Simulation summary

crystal & space group & system & functional & remark & top optical phonon [cm-1] & observed \\
\hline
trigonal CsK$_2$ScP$_2$O$_8$ & P-3m1, #164 & [11-20] axis strained uniaxially by -1.2% & DFT-PBEsol & without LO-TO splitting & 1140 & - \\
chalcopyrite-type ZnGeP$_2$ & - & +1.12% shear deformation between [100] and [001] & DFT (r2SCAN) & without LO-TO splitting & 394 & unstrained ZnGeP2 (I-42d): highest zone-centre phonon = 399 cm⁻¹ (optical phonon spectroscopy) \\
hexagonal HfPd$_2$ & P6/mmm, #191 & - & DFT-PBEsol & without LO-TO splitting & 222 & - \\
orthorhombic HfTaMo$_2$C$_4$ & Cmmm, #65 & - & SevenNet-l3i5 (machine-learned potential) & without LO-TO splitting & 666 & - \\
orthorhombic Be$_2$ZnSSe$_2$ & Cmc2$_1$, #36 & - & DFT-PBEsol & without LO-TO splitting & 543 & - \\
monoclinic ordered Cd$_{0.4}$Hg$_{0.6}$S$_{0.2}$Te$_{0.8}$ & Cm, #8 & [010] axis strained uniaxially by -2.4% & DFT-PBEsol & without LO-TO splitting & 257 & - \\
rhombohedral LaAlPAs & R3m, #160 & - & DFT (r2SCAN) & without LO-TO splitting & 421 & - \\
TiMo4 & R-3m & - & hybrid DFT (HSE06) & without LO-TO splitting & 292 & - \\